First-principles data

MACE-MPA-0 (machine-learned potential) run on LaSc2In in P4/mmm, No. 123 finished: bulk modulus = 43 GPa
GFN1-xTB (tight binding) run on RuO2 in P42/mnm, No. 136, -1.5% biaxial strain in the (110) plane finished: V/N = 10 Å3/atom; vs experiment: unstrained RuO2 (P42/mnm): volume = 10.46 Å³/atom (diffraction)
SevenNet-l3i5 (machine-learned potential) run on BaY2S3 in P-3m1, No. 164 finished: V/N = 24 Å3/atom
PBEsol run on K2SrOsO6 in Fm-3m, No. 225 finished: bulk modulus = 80 GPa
PBEsol run on PdTl2Cl6 in Fm-3m (remark: without LO-TO splitting) finished: highest-frequency Γ mode without LO–TO splitting = 345 1/cm
PBEsol run on Mg2CuAgSb2 in P-4m2 finished: density of states N(E) averaged over approximately EF ± 0.4 eV = 0.141 states/eV per atom, polycrystalline shear modulus in the Voigt-Reuss-Hill approximation = 29.20 GPa, E_Hill = 77.00 GPa, Γ-point frequency of the computational cell's topmost phonon branch = 224.0 1/cm, mixing energy relative to MgAgSb and MgCuSb in the F-43m structure = 4.829 meV/atom, Poisson's ratio (Voigt–Reuss–Hill average) = 0.318
r2SCAN+rVV10 run on CaRhP in I41md, No. 109 finished: V/N = 19 Å3/atom
r2SCAN run on Li2TlGaTe4 in I-4, No. 82 finished: V/N = 32 Å3/atom
MACE-MPA-0+D3(BJ) (machine-learned potential) run on Cs2SiP2 in Ibam, No. 72 finished: formation energy per atom = -0.5 eV/atom
r2SCAN run on AuSb in I4/mmm, No. 139 finished: a-axis lattice constant = 3.978 angstrom, lattice parameter c = 11.94 angstrom, density ρ = 11.20 g/cm^3, ⟨dNN⟩ = 2.813 angstrom
r2SCAN+D4 run on Zn2CdTeO6 in R3, No. 146 finished: static dielectric constant ε0 = 15
PET-OMat-S (machine-learned potential) run on TiZn6Rh in Fm-3m, No. 225 finished: longitudinal wave velocity of the polycrystalline aggregate = 4.733 km/s, transverse wave speed cT in a polycrystalline solid = 2.208 km/s, θD^el = 303.0 K